First-principles data

Compound  Space group  System  Theory  Remark  Result  experiment
zinc aluminate spinel  #227  +2.4% biaxial (001) strain at constant perpendicular cell length  PBEsol  -  strain energy per atom 14.05 meV atom⁻¹; average in-plane stress (tensile positive) 9.682 GPa  -
Ge3Pb  #115  -  PBE  -  DOS within ~0.2 eV of EF 0.114 states/eV per atom  -
Al3As2Sb  #156  under biaxial strain of +1% in the (10-10) plane  r2SCAN+rVV10  -  harmonic average of the effective mass of holes over crystal directions 0.253 m_0; strain energy per atom 2.117 meV atom⁻¹; average in-plane stress (tensile positive) 1.377 GPa  -
LaAgSb2  P4/nmm  +2.4% biaxial strain in the (100) plane  PBEsol  -  mean atomic volume 26.2 Å3/atom  -
Co3Pd3Ni2  Pmm2  -  PBEsol  -  DOS within ~0.2 eV of EF 1.221 states/eV per atom; spin polarization near the Fermi level -76.30 %; maximum local spin moment 1.872 μ_B  -
Mo2W  #164  -  RPBE  -  DOS within ~0.2 eV of EF 0.553 states/eV per atom; Fermi velocity averaged over the Fermi surface 7.562 10⁵ m/s  -
WReSe4  -  sheet  r2SCAN  -  DOS within ~0.2 eV of EF 0.318 states/eV per atom  -
Cd2HgZnS4  P3m1  P3m1 order with 30% unlike pairs  PBEsol  -  harmonic average of the effective mass of holes over crystal directions 0.254 m_0; configurational energy relative to the ordered P3m1 structure containing 40% unlike pairs -0.923 meV atom⁻¹  -
Ga4As3Bi  Pmm2  -  GFN1-xTB (tight binding)  -  mean atomic volume 27.2 Å3/atom  -
Pb2SSe  R-3m  +1.5% shear strain between [1-100] and [0001]  RPBE  -  theoretical direct band gap 0.717 eV  unstrained PbS0.5Se0.5 (alloy, Fm-3m): band gap 0.33 eV (300 K)
HfSe4V  -  two-dimensional (2D) nanosheet  MS2  -  DOS within ~0.2 eV of EF 0.269 states/eV per atom; spin polarization near the Fermi level 64.18 %; maximum local spin moment 1.335 μ_B  -
O6Sr2TiZr  #123  -  LDA  -  mean atomic volume 12.6 Å3/atom  -
aluminum oxychloride (AlOCl)  #59  uniaxial strain ε = +1% along [100]  PBE+D3(BJ)  -  lowest ω_opt(Γ) (< 0 if imaginary) 121.0 cm-1  -
C2TaV  #174  under biaxial strain of +1.2% in the (11-20) plane  PBE  doubtful: the average over energy may be far from the value at the Fermi level itself, and can even change the other way  DOS within ~0.4 eV of EF 0.508 states/eV per atom  -
Fe5Ti3  #229  under biaxial strain of -1% in the (001) plane  PBEsol  -  mean atomic volume 11.9 Å3/atom  -
Ge5Si4Sn  #8  -  SevenNet-0 (machine-learned potential)  -  mean atomic volume 23.1 Å3/atom  -
A-lanthanum oxide  -  uniaxial strain ε = -2% along [0001]  GW (G₀W₀@PBEsol)  -  theoretical direct band gap 5.529 eV  La2O3 (C-form, Ia-3): optical gap 5.6 eV (film, onset of strong absorption, UV absorption edge)
willemite-II silicon nitride  -  under biaxial strain of -0.5% in the (111) plane  HSE06@PBE  -  theoretical energy band gap 5.51 eV  unstrained Si3N4 (amorphous): band gap 5.0 eV (approximate value)
C3GeSi4  #160  -  rVV10  -  DOS within ~0.2 eV of EF 0.230 states/eV per atom  -
C2Pb3Sn  #164  -  PBEsol  -  heat of formation 0.94 eV per atom  -
LiTaO3  Cmcm  -  MACE-MPA-0 (machine-learned potential)  -  relative energy vs. the Pnma polymorph 56.97 meV atom⁻¹  -
Bi2S3  -  sheet  PBE+D3(BJ)  -  ionization potential (IP) 6.39 eV  -
GaInO4Zn  #160  pressurized to 7.5 GPa  LDA  -  theoretical direct band gap 1.267 eV  GaInO4Zn (R-3m) at ambient pressure: band gap 3.5 eV (single crystal)
MoPtSe3Te  -  two-dimensional (2D) nanosheet  r2SCAN  -  mean nearest-neighbour distance 2.512 Å; thickness t measured between outermost atomic centres 3.807 Å; a-axis lattice constant 3.558 Å; unit-cell edge length b 6.247 Å; avg. NN distance at the Pt site (6 neighbors) 2.576 Å  -